formula & symmetry & system & method & remark & result & experiment \\
\hline
PbSi$_{3}$CGe$_{3}$ & #160 & - & GGA-PBEsol & - & volume per atom 20 Å³ per atom & - \\
Al$_{4}$P$_{2}$AsSb & #25 & external pressure of 3 GPa & GGA-PBE & - & longest Al–X distance (X = first-shell neighbor) 2.606 Å; ΔV/V -3.946 % & - \\
LiAgTa$_{2}$O$_{6}$ & #146 & -2% (0001) biaxial strain & MACE-MPA-0 (machine-learned potential) & - & strain energy 7.137 meV/atom; average in-plane stress (tensile positive) -4.992 GPa & - \\
ordered Cd$_{0.5}$Hg$_{0.5}$Te & #156 & +2% equibiaxial strain in (0001), other strain components zero & PET-OMat-S+D3(BJ) (machine-learned potential) & without LO-TO splitting & highest Γ-point phonon frequency 135 cm-1 & - \\
Pb$_{3}$SnRu$_{2}$O$_{9}$ & #123 & -2% (100) biaxial strain & PET-OMat-S (machine-learned potential) & - & strain energy 8.678 meV/atom; average in-plane stress (tensile positive) -5.417 GPa & - \\
InLiO & #123 & +1% (001) biaxial strain & GGA-PBE & - & mean density of states in a window of roughly ±0.2 eV centred on E$_{F}$ 0.162 states/eV per atom; strain energy 1.160 meV/atom; average in-plane stress (tensile positive) 1.291 GPa & - \\
YSc$_{2}$AlN$_{4}$ & #139 & - & PET-OMat-S (machine-learned potential) & without LO-TO splitting & highest Γ-point phonon frequency 538 cm-1 & - \\
KNaH$_{2}$Se$_{2}$ & #6 & in the KNaH$_{2}$S$_{2}$ lattice & GGA-PBEsol & - & calculated direct band gap 2.321 eV & - \\
Li$_{2}$TaNbO$_{6}$ & #146 & - & DFT-LDA & - & calculated direct band gap 3.495 eV & - \\
VSeO$_{4}$ & #14 & FM ordering & AM05+U & - & largest local spin magnetic moment μ$_{spin}$ 1.054 μ_B & - \\
AuCrO$_{2}$ & #12 & - & r²SCAN & - & Θ$_{D}$ (elastic) 359.2 K & - \\
WMoP2Br2 & P-6m2 & - & DFT-LDA & - & mean density of states in a window of roughly ±0.2 eV centred on E$_{F}$ 0.960 states/eV per atom & - \\
FeCo$_{2}$Pd & #123 & - & GGA-PBEsol & - & theoretical density 9.854 g/cm3; mean NN distance 2.553 Å; lattice parameter along the a axis 3.611 Å; lattice constant c 3.620 Å; ⟨d$_{NN}$⟩ (Pd site, 12-fold coordination) 2.556 Å & - \\
Zn$_{2}$NCl & #156 & - & PBE+D3(BJ) & without LO-TO splitting & highest Γ-point phonon frequency 585 cm-1 & - \\
NaAlSi$_{2}$O$_{6}$ & #15 & in the NaScSi$_{2}$O$_{6}$ lattice & DFT-LDA & - & calculated band gap E$_{g}$ 4.3 eV & - \\
LiH$_{2}$AlCO$_{5}$ & #74 & - & MACE-MPA-0 (machine-learned potential) & - & min. optical phonon freq. at Γ (imag. as negative) -128.7 cm-1 & - \\
TaVMo$_{2}$Se$_{8}$ & - & two-dimensional (2D) nanosheet & HSE03 & doubtful: this k-mesh is coarse for a metal & vacuum work function 5.6 eV & - \\
AsScSeTe2 & R3m & - & PBE+D3(BJ) & - & theoretical density 5.903 g/cm3; mean NN distance 2.777 Å; lattice parameter along the a axis 3.957 Å; lattice constant c 28.26 Å; ⟨d$_{NN}$⟩ (Sc site, 6-fold coordination) 2.803 Å & - \\
SnZnO$_{2}$ & #99 & - & PBEsol+D3 & - & effective mass of electrons 0.33 m0 & - \\
CoO & #36 & - & GGA-PBEsol & doubtful & mean density of states in a window of roughly ±0.4 eV centred on E$_{F}$ 0.843 states/eV per atom & - \\
Li$_{4}$TaRh$_{3}$O$_{8}$ & #166 & - & vdW-DF2 & - & volume per atom 11 Å³ per atom & - \\
WMoS$_{2}$Te$_{2}$ & #187 & - & GGA-PBEsol & doubtful: it includes the strain energy of another functional's geometry & formation energy -0.5 eV/atom & - \\
In4P3N & P-43m & - & GGA-PBE & - & volume per atom 23 Å³ per atom & - \\
NaBiTi$_{2}$O$_{6}$ & #99 & - & GGA-PBE & - & calculated direct band gap 2.418 eV & Bi0.5Na0.5TiO3 (rhombohedral perovskite, R3c): band gap = 3.07 eV (powder, UV-vis absorption) \\
Cu$_{7}$Ni & #225 & - & WC & - & mean density of states in a window of roughly ±0.2 eV centred on E$_{F}$ 0.327 states/eV per atom & - \\
FeCo$_{2}$Ni & #25 & - & PET-OMat-S (machine-learned potential) & without LO-TO splitting & highest Γ-point phonon frequency 272 cm-1 & - \\
MgGeN$_{2}$ & #166 & - & GGA-PBE & - & theoretical density 3.640 g/cm3; mean NN distance 1.839 Å; lattice parameter along the a axis 3.450 Å; lattice constant c 16.59 Å; ⟨d$_{NN}$⟩ (Ge site, 2-fold coordination) 1.699 Å & MgGeN2 (Pna21): density = 4.41 g/cm³ (X-ray density, X-ray powder diffraction) \\
In2GaAlO4 & P-3m1 & - & GGA-PBEsol & - & single-crystal elastic constant C44 51.54 GPa & - \\
wurtzite GaSb & #186 & - & B3LYP & doubtful: the run may have ended in a false, metastable or unconverged electronic or spin state & calculated direct band gap 0.355 eV & GaSb (P63mc): band gap = 0.84 eV (nanostructure, monochromated valence EELS onset) \\
ZrPtSi & Pnma & - & SevenNet-l3i5 (machine-learned potential) & - & G$_{H}$ 58.91 GPa; Hill-averaged Young's modulus 159.3 GPa & - \\
HfO$_{2}$ & #29 & +2% equibiaxial strain in (001), other strain components zero & GGA-PBEsol & doubtful & strain energy 13.72 meV/atom & - \\
TiO$_{2}$ & #194 & - & r²SCAN & - & volume per atom 24 Å³ per atom & TiO2 (P42/mnm): volume = 10.39 Å³/atom (300 K, diffraction) \\